Simulation summary

Q: What does r2SCAN give for Ba4Ta2O9 (space group P63/m)?
A: The V/N is 18 A^3/atom.
As measured, it has a volume of 17.83 Å³/atom (diffraction).

Task: estimate the r2SCAN result for Na₂Au₃Ga₅ (space group Cmc2₁, No. 36).
Answer: V/N 19 A^3/atom

Task: estimate the optB86b-vdW result for La₂C (space group R3̄m, No. 166).
Answer: V/N 27 A^3/atom

Q: What does r²SCAN+rVV10 give for LiTi₅Te₁₀ (space group P1̄, No. 2)?
A: The V/N is 27 A^3/atom.

Task: estimate the r2SCAN result for GeVTe₆ (space group C2, No. 5).
Answer: V/N 36 A^3/atom

Task: estimate the r2SCAN result for tetragonal TaRu.
Answer: V/N 16 A^3/atom
As measured, it has a volume of 15.96 Å³/atom (diffraction).

Task: estimate the r²SCAN+rVV10 result for Cu₂GeTeS₂ (space group Imm2, No. 44).
Answer: V/N 21 A^3/atom

Task: estimate the r2SCAN result for Cd₁₅ReO₈Te₈ (space group C2, No. 5).
Answer: V/N 24 A^3/atom

Task: estimate the r2SCAN result for TcCo₂Ga₄ (space group R3̄m, No. 166).
Answer: V/N 14 A^3/atom

Q: What does r²SCAN+D4 give for gray arsenic (space group R3̄m, No. 166)?
A: The V/N is 22 A^3/atom.
In experiments on it, the volume is 21.53 Å³/atom (diffraction).

Task: estimate the r²SCAN+U+rVV10 result for MoBr2Cl (space group Pmmn).
Answer: V/N 29 A^3/atom

Q: What does r2SCAN give for K2PtTe2 (space group Immm)?
A: The V/N is 33 A^3/atom.

Task: estimate the r2SCAN result for potassium-intercalated graphite (KC₈).
Answer: V/N 13 A^3/atom

Q: What does r2SCAN give for dysprosium orthoniobate (space group I4₁/a, No. 88)?
A: The V/N is 12 A^3/atom.

Task: estimate the r²SCAN+rVV10 result for SrNiSn₂ (space group Cmcm, No. 63).
Answer: V/N 24 A^3/atom

Task: estimate the r²SCAN+rVV10 result for Ca(SeH)I (space group P6₃mc, No. 186).
Answer: V/N 29 A^3/atom